DFT results

We ran DFT-PBE on NaAsF4 (space group Cmmm) (remark: doubtful) and found that its hole mass (harmonic mean over directions) is 2.875 m_e.
When MnB2O4 (space group C2/c) is calculated with PBE+U, the magnetic moment is 0.0 μB/atom.
When monoclinic InVP₂Cl₂ (space group Pm) is calculated with PBE+D3(BJ) (remark: doubtful: the gap is so narrow that the bands may be inverted), the hole mass (harmonic mean over directions) is 0.577 m_e.
When rhombohedral MoCu (space group R3̄m) is calculated with DFT-r2SCAN, the density is 9.511 g/cm³, the mean distance to the nearest neighbour is 2.656 Å, the lattice constant a is 2.656 Å, the lattice constant c is 13.67 Å and the mean distance from the Mo site to its 12 nearest neighbours is 2.701 Å.
We ran PBE+SOC on NiIn2 (space group I4/mmm) (remark: doubtful) and found that its mean Fermi velocity is 7.048 10⁵ m/s.
We ran MACE-MPA-0 (machine-learned potential) on rhombohedral Tl₃SbTe₃ (space group R3m) (remark: doubtful: it relaxed to a cell whose proportions differ from the given one's by over 8%) and found that its formation energy is -0.3 eV/atom.
We ran PBE0@PBE on orthorhombic La₃NbO₇ (space group Cmcm) (-4.5% uniaxial strain along [100]) and found that its calculated band gap is 5.5 eV. Experiment gives unstrained La3NbO7 (phase not stated) a band gap of 3.9 eV (powder).
When cubic dicopper oxide (Cu₂O) (space group Pn3̄m) (+2.4% biaxial strain in the (110) plane, other dimensions held) is calculated with DFT-PBE, the lowest optical phonon at the zone centre (negative if imaginary) is 70.77 cm⁻¹.
We ran r²SCAN+rVV10 on GaBNP (space group Pmm2) and found that its formation energy is 0.4 eV/atom.
When a freestanding sheet of nickel dibromide (NiBr₂) is calculated with DFT (LDA), the mean in-plane Young's modulus of the sheet is 52.20 N/m and the largest spin moment on one atom is 1.311 μB.
When tetragonal HfZr₃Si₄Se₄ (space group I4mm) is calculated with SCAN, the calculated band gap is 0.0 eV.
We ran DFT-r2SCAN on HfTi2Mo3N6 (space group P3m1) (+0.8% biaxial strain in the (0001) plane) and found that its calculated band gap is 0.0 eV.
We ran DFT-PBEsol on monoclinic In₃Ga₂AlP₆ (space group Cm) (-1% uniaxial strain along [100]) and found that its volume is 23 Å³/atom.
We ran DFT-HSE06 on cubic BaTiO3 (space group Pm-3m) (+1.6% biaxial strain in the (001) plane) and found that its calculated smallest direct gap is 3.095 eV. Experiment gives unstrained BaTiO3 (Pm-3m) a band gap of 3.41 eV (thermal gap from high-temperature equilibrium conductivity (above 600 C), conductivity minimum vs PO2).
When Hf5Ga3 (space group P63/mcm) (+2.4% biaxial strain in the (0001) plane) is calculated with DFT-PBEsol, the density of states within about 0.4 eV of the Fermi level is 0.759 states/eV per atom, the energy relative to the unstrained cell is 18.32 meV/atom and the mean in-plane stress, positive in tension is 6.169 GPa.
We ran PBE+D3(BJ) on gray selenium (Se) and found that its volume is 24 Å³/atom. As measured, Se (P3221) has a volume of 27.26 Å³/atom (diffraction).
When monoclinic Hf₂ZrTiO₈ (space group P2) (-2% biaxial strain in the (001) plane) is calculated with DFT-PBEsol, the lattice constant a is 5.438 Å, the lattice constant b is 5.445 Å, the lattice constant c is 5.961 Å, the density is 6.589 g/cm³, the mean distance to the nearest neighbour is 1.975 Å and the shortest distance from Ti to its first shell of neighbours is 1.926 Å.
We ran DFT-PBEsol on beta-trisilicon tetranitride (space group P6₃/m) and found that its static dielectric constant is 8. Experiment gives it a static permittivity of 7.9 (ceramic, hot-pressed, at 10 GHz).
When hexagonal Ge₃Si₃N₈ (space group P6̄) (at 5 GPa) is calculated with HSE06@PBE, the calculated smallest direct gap is 4.771 eV.
When tetragonal Sr₂ZrTiO₆ (space group I4/m) (-2.25% uniaxial strain along [110], other dimensions held) is calculated with DFT-r2SCAN (remark: doubtful), the electron effective mass is 0.81 m_e.
When orthorhombic ZrTi₃Si₂Ge₂ (space group Pmm2) (at 16 GPa) is calculated with DFT-PBE, the density of states within about 0.2 eV of the Fermi level is 0.530 states/eV per atom.
When monoclinic YScN₂ (space group Cm) is calculated with PET-OMat-S (machine-learned potential), the volume is 13 Å³/atom.
When trigonal In₃NSb₂ (space group P3m1) (on the lattice of In3NAs2) is calculated with DFT-PBE, the density of states within about 0.2 eV of the Fermi level is 0.210 states/eV per atom.
We ran r²SCAN+rVV10 on monoclinic Pb₄SSe₂Te (space group Pm) and found that its formation energy is -0.6 eV/atom.
When Hf2TiC3 (space group I4/mmm) is calculated with PET-OMat-S (machine-learned potential) (remark: without LO-TO splitting), the highest zone-center phonon is 700 cm-1.
When CaF2-type cobalt disilicide is calculated with GFN1-xTB (tight binding), the lowest optical phonon at the zone centre (negative if imaginary) is 307.9 cm⁻¹.
When tetragonal NaAgO (space group I4/mmm) is calculated with DFT-r2SCAN, the electron effective mass is 0.57 m_e.
When YLuAl2O6 (space group P-3m1) is calculated with DFT-r2SCAN, the electron effective mass is 0.40 m_e.
When rock-salt VC (space group Fm-3m) is calculated with SCAN, the density of states within about 0.2 eV of the Fermi level is 0.537 states/eV per atom and the mean Fermi velocity is 4.913 10⁵ m/s.
We ran DFT-PBE on orthorhombic AuCuSn₈ (space group C222) (+1% biaxial strain in the (001) plane) (remark: doubtful) and found that its mean in-plane stress, positive in tension is 0.952 GPa.
When orthorhombic HfSn₃O₈ (space group Pmmm) (at 3 GPa) is calculated with DFT-PBE, the electron effective mass is 0.20 m_e.
When β-K₂Hg₃Sn₂S₈ is calculated with PET-OMat-S (machine-learned potential), the shear modulus (Hill average) is 5.83 GPa, the Young's modulus (Hill average) is 15.36 GPa, the Poisson's ratio (Hill average) is 0.318, the longitudinal speed of sound in a polycrystal is 2.244 km/s, the transverse speed of sound in a polycrystal is 1.159 km/s and the elastic Debye temperature is 124.4 K.